formula & symmetry & case & functional & remark & result & experiment \\
\hline
SrVAs2 & P21/c & - & DFT (PBEsol) & - & net magnetic moment 0.25 μB per atom & - \\
AlYSc2O6 & P-6m2, no. 187 & - & SevenNet-0 (machine-learned potential) & - & lowest optical phonon at the zone centre (negative if imaginary) -157.3 cm⁻¹ & - \\
wurtzite GaP & P63mc, no. 186 & - & DFT (PBEsol) & - & shear modulus (Hill average) 52.32 GPa; Young's modulus (Hill average) 130.3 GPa; elastic constant C11 161.6 GPa; elastic constant C12 54.07 GPa; elastic constant C13 36.37 GPa & GaP (F-43m): shear modulus 56.5 GPa, Young's modulus 142 GPa \\
Zn3HgTe4 & P3m1, no. 156 & biaxial ε_∥ = +3%, (11-20) plane & r2SCAN meta-GGA & - & volume 31.4 Å³ per atom & - \\
HfZr2SnO8 & Pmm2 & on the lattice of HfZr2TiO8 & r2SCAN meta-GGA & - & calculated smallest direct gap 3.242 eV & - \\
Sb2Se2Te & R-3m, no. 166 & -1% strain applied along the [1-100] axis & PBE+D3(BJ) & - & lattice constant a 4.082 Å; lattice constant c 28.69 Å; density 6.328 g/cm³; mean distance to the nearest neighbour 2.872 Å; shortest distance from Te to its first shell of neighbours 3.130 Å; longest distance from Te to its first shell of neighbours 3.130 Å & unstrained Sb2Se2Te (tetradymite type, R-3m): a = 4.115 Å \\
MgZn4CdO6 & P3m1 & +1.6% biaxial strain in the (0001) plane & HSE06@PBE & - & calculated smallest direct gap 1.915 eV & - \\
K2Ge2Se5 & P21/m, no. 11 & - & PBE0 & doubtful: the k-points may have missed a band edge, or a crossing of bands & calculated band gap 3.54 eV & - \\
WMoP2Cl2 & P-6m2 & at 3 GPa & DFT (PBE) & - & density of states within about 0.2 eV of the Fermi level 0.663 states/eV per atom & - \\
NiFeSi2 & P21, no. 4 & +1% strain applied along the [100] axis & SevenNet-0 (machine-learned potential) & - & energy relative to the unstrained cell 0.412 meV/atom; uniaxial stress, positive in tension 1.200 GPa & - \\
InScY2N4 & Cm, no. 8 & - & r2SCAN meta-GGA & - & lowest optical phonon at the zone centre (negative if imaginary) 110.0 cm⁻¹; mean electronic relative permittivity 8.249; long-wavelength refractive index (mean over directions) 2.872 & - \\
alpha-Ga2O3 & R-3c, no. 167 & +1% strain applied along the [0001] axis & r2SCAN meta-GGA & - & volume 9.8 Å³ per atom & unstrained Ga2O3 (C2/m): volume 10.44 Å³/atom (273 K, diffraction) \\
Sn2InKO6 & P4/mmm, no. 123 & - & PBE+D3(BJ) & - & formation energy -1.28 eV per atom & - \\
Zr2LaKO6 & P4/mmm, no. 123 & - & DFT (PBEsol) & - & formation energy -3.30 eV per atom & - \\
CaCs2H2Cl2 & P4/mmm, no. 123 & - & DFT-LDA & - & lowest optical phonon at the zone centre (negative if imaginary) 37.45 cm⁻¹ & - \\
YSc2InN4 & P2/m & +3.6% biaxial strain in the (001) plane & LAK & - & mean electron effective mass 0.38 electron masses & - \\
AlGa2Sb3 & I-4m2, no. 119 & +1.5% shear deformation between [110] and [001] & HSE06@PBE & - & calculated smallest direct gap 0.669 eV & - \\
Hg2ClI & I4mm, no. 107 & +1% strain applied along the [110] axis & SevenNet-0+D3(BJ) (machine-learned potential) & - & energy relative to the unstrained cell 0.242 meV/atom; uniaxial stress, positive in tension 0.242 GPa & - \\
TaNbN2 & Imm2 & - & rVV10 & - & volume 11.2 Å³ per atom & - \\
Al3Ga3As2Sb4 & Cm, no. 8 & biaxial ε_∥ = -0.8%, (100) plane & r2SCAN meta-GGA & - & longest distance from Sb to its first shell of neighbours 2.674 Å; strain normal to the (100) plane 0.459 % & - \\
Tl2As2SnS6 & P-3 & +1% uniaxial strain along [0001] & DFT (PBE) & - & mean transverse strain -0.098 % & - \\
In3Y & Fm-3m, no. 225 & at p = 3 GPa & PET-MAD-S 1.6 (machine-learned potential) & - & volume 24.9 Å³ per atom & In3Y (Pm-3m) at ambient pressure: volume 24.33 Å³/atom (diffraction) \\
AlN & F-43m, no. 216 & biaxial ε_∥ = +0.8%, (110) plane & DFT (PBE) & - & lowest optical phonon at the zone centre (negative if imaginary) 619.6 cm⁻¹; mean electronic relative permittivity 4.644; long-wavelength refractive index (mean over directions) 2.155 & unstrained AlN (P63mc): refractive index 2.2; unstrained AlN (zinc blende, F-43m): electronic permittivity 4.2 \\
In4CdAs4S & R3m, no. 160 & biaxial ε_∥ = +1%, (10-10) plane & DFT-LDA & - & volume 27.4 Å³ per atom & - \\
CdMg3Te4 & Cm & - & DFT (PBEsol) & - & lowest optical phonon at the zone centre (negative if imaginary) 31.17 cm⁻¹; mean electronic relative permittivity 6.192; long-wavelength refractive index (mean over directions) 2.489 & - \\
HfTi2C3 & I4/mmm, no. 139 & - & DFT (PBE) & - & volume 11.1 Å³ per atom & - \\
B1 ScSb & - & -1% strain applied along the [001] axis & SevenNet-0 (machine-learned potential) & - & lowest optical phonon at the zone centre (negative if imaginary) 133.3 cm⁻¹ & - \\
Pb4SnSe5 & I4/mmm & -0.8% biaxial strain in the (001) plane & DFT (PBEsol) & - & lattice constant a 4.258 Å; lattice constant c 30.40 Å; density 8.086 g/cm³; mean distance to the nearest neighbour 3.000 Å; shortest distance from Se to its first shell of neighbours 2.973 Å; longest distance from Se to its first shell of neighbours 3.088 Å & - \\
Mo4SSe7 & P3m1, no. 156 & biaxial ε_∥ = -1.2%, (0001) plane & PBE+D3(BJ) & - & volume 19.0 Å³ per atom & - \\
Zn2NiSc & Fm-3m, no. 225 & - & r2SCAN meta-GGA & - & density of states within about 0.2 eV of the Fermi level 0.423 states/eV per atom; mean Fermi velocity 5.448 10⁵ m/s & - \\
Nb2SiN & P4/mmm, no. 123 & - & r2SCAN meta-GGA & - & lattice constant a 3.381 Å; lattice constant c 4.860 Å; density 6.814 g/cm³; mean distance to the nearest neighbour 2.390 Å; shortest distance from Si to its first shell of neighbours 2.390 Å; longest distance from Si to its first shell of neighbours 2.430 Å & - \\
HfGe2TiO8 & Pmm2, no. 25 & +3% [010] uniaxial strain, lateral dimensions fixed & PET-OMat-S+D3(BJ) (machine-learned potential) & - & energy relative to the unstrained cell 6.475 meV/atom; uniaxial stress, positive in tension 5.987 GPa & - \\